First-principles data

[PBEsol] Hf3ZrMo8 [#160], +1.6% (0001) biaxial strain: calculated band gap = 0.00 eV
[PBE] CrNiAl [Amm2]: highest spin moment of any atom = 2.870 μB
[PBEsol] Cr2Se3 [#148], +2.25% axial strain along [0001] at fixed cross-section: average nearest-neighbor distance = 2.495 Å, minimum first-shell coordination distance d_min of Se = 2.493 Å, distance from Se to its farthest first-shell neighbor = 2.505 Å
[PBE] InGa2AlO6 [#146], -1.2% (0001) biaxial strain: calculated minimum direct energy gap = 3.001 eV
[PBE] antifluorite Rb2S, under 6 GPa: cell length a = 7.259 Å, calculated density = 3.526 g cm⁻³, average nearest-neighbor distance = 3.143 Å, minimum first-shell coordination distance d_min of S = 3.143 Å, distance from S to its farthest first-shell neighbor = 3.143 Å, volumetric change = -20.49 %; vs measured: Rb2S (Fm-3m) at ambient pressure: a = 7.65 Å, density = 2.9 g/cm³
[PBEsol] FeAs2 [Pnnm]: Hill shear modulus = 123.1 GPa, E_Hill = 293.8 GPa, νH = 0.193, polycrystalline longitudinal sound velocity = 6.466 km s⁻¹, transverse wave speed cT in a polycrystalline solid = 3.987 km s⁻¹
[SevenNet-l3i5 (machine-learned potential)] Sr2AlTaO6 [P4/mmm]: volume per atom = 12.4 A^3/atom
[PET-MAD-S 1.6 (machine-learned potential)] WTe2, 2D slab (remark: without LO-TO splitting): maximum zone-center phonon frequency (no LO-TO splitting) = 239 1/cm
[LDA] Cr [Im-3m] (remark: doubtful): DOS within ~0.2 eV of EF = 0.678 states/eV per atom, avg. Fermi velocity vF = 5.658 10⁵ m/s, Hill shear modulus = 137.0 GPa, E_Hill = 358.8 GPa, elastic stiffness coefficient c11 = 585.4 GPa, elastic stiffness coefficient c12 = 178.0 GPa; vs measured: shear modulus = 115 GPa (handbook value), Young's modulus = 279 GPa (293 K), C11 = 346 GPa (single crystal), C12 = 67.8 GPa (single crystal, 293 K)
[PBE] YIn2Ga9N12 [#1], -1.5% (010) biaxial strain: electron effective mass = 0.14 m₀
[PBE+U] SrLaFe2O5 [#26]: magnetic moment per atom = 0.11 μB per atom
[LDA] PtPdSe2S2 [#14], +0.8% (001) biaxial strain (remark: doubtful: the k-points may have missed a band edge, or a crossing of bands): electron effective mass = 0.68 m₀
[PBE+U] BaEu2Ir4Si16 [#139]: magnetic moment per atom = 0.59 μB per atom
[MACE-MPA-0 (machine-learned potential)] Fe2CuNi [#156]: elastic stiffness coefficient c44 = 38.35 GPa, νH = 0.348, polycrystalline longitudinal sound velocity = 4.990 km s⁻¹, transverse wave speed cT in a polycrystalline solid = 2.408 km s⁻¹, θD from elastic constants = 353.5 K
[r2SCAN] Fe2O3 [#167]: calculated band gap = 0.00 eV; vs measured: Fe2O3 (α, corundum type, R-3c): band gap = 2.1 eV
[LDA] Ga2STe2 [#160]: volume per atom = 23.2 A^3/atom
[PBEsol+D3(BJ)-ATM] cubic InAs [#216], +1.5% (110) biaxial strain: energy difference ΔE with respect to the unstrained lattice = 4.153 meV per atom, mean biaxial stress (tension positive) = 1.627 GPa
[r2SCAN] CuInW2O8 [#3]: electron effective mass = 2.01 m₀
[PBEsol] InAlN2 [#33]: formation energy = -0.76 eV/atom
[TPSS] Fe5Pt3Ni2 [P4/mmm]: DOS within ~0.2 eV of EF = 0.646 states/eV per atom, spin polarisation near the Fermi level = -50.62 %, highest spin moment of any atom = 2.976 μB
[PET-OMat-S (machine-learned potential)] In3Al2As3Sb2 [R3m]: Hill shear modulus = 24.77 GPa, E_Hill = 63.17 GPa, νH = 0.275, Vickers hardness (empirical model) = 3.740 GPa, polycrystalline longitudinal sound velocity = 4.066 km s⁻¹, transverse wave speed cT in a polycrystalline solid = 2.264 km s⁻¹
[PBEsol] FeNbO4 [#22]: volume per atom = 12.1 A^3/atom; vs measured: FeNbO4 (P2/c): volume = 10.82 Å³/atom (diffraction)
[LDA] Ru7Pt [#229]: magnetic moment per atom = 0.00 μB per atom
[PBE] ZrVN2 [#123] (remark: doubtful): magnetic moment per atom = 0.31 μB per atom